Simulation summary

Q: What does r2SCAN+rVV10 give for the tetragonal GaKTe2(110) surface (space group I4/mcm)?
A: The surface energy per unit area is 0.3 J/m2.

Task: estimate the r²SCAN result for tetragonal ScB2 (scandium diboride) (space group I4_1/amd).
Answer: shear modulus of elasticity 186 GPa and elastic modulus 424 GPa
In the lab, ScB2 (P6/mmm) shows a Young's modulus of 480 GPa (experiment quoted from Levchenko et al.).

Task: estimate the r2SCAN+rVV10 with independent particles and HSE06's gap, at 589 nm result for trigonal P3S6Tm7 (space group P-31m) (gap: HSE06, wavelength: 589, thickness: 500) (remark: 4f levels left out).
Answer: refractive index at 589 nm (for photon energies below the direct gap) 3.54 and double refraction at 589 nm (if that is longer than the direct-gap wavelength) 0.552

Q: What does r2SCAN+rVV10 give for triclinic ordered Hg0.375Cd0.625P2 (space group P1)?
A: The bulk modulus B0 is 63 GPa.

Task: estimate the r2SCAN+U result for triclinic InLa7Ni8O32 (space group P1).
Answer: ρ 5.65 g cm⁻³ and formation energy with respect to competing phases 178 meV per atom

Task: estimate the r2SCANh result for monoclinic LiMg23MnMo7N32 (space group Cm).
Answer: magnetic moment 0.0 μB per atom

Task: estimate the r²SCAN result for trigonal Sc10C5Sb4HF (space group P3m1).
Answer: E_f -0.8 eV atom⁻¹

Q: What does r²SCAN give for tetragonal HfPd2Ru2Zr2 (space group I4/mmm)?
A: The E_f is -0.8 eV atom⁻¹.

Q: What does r²SCAN give for orthorhombic Li4Mg5O12Ta2 (space group F222)?
A: The calculated bandgap energy is 3.7 eV.

Task: estimate the r²SCAN result for the (101) surface of Cu4S3 (space group P21212).
Answer: surface energy per unit area 0.5 J/m2

Q: What does QSGW give for Ba3Cd2As2S2 (space group R-3m)?
A: The smallest direct gap from quasiparticle self-consistent GW is 1.81 eV.

Task: estimate the r2SCAN+rVV10 result for AgCu2SbSe4 (space group I-42m).
Answer: V/N 24 A^3/atom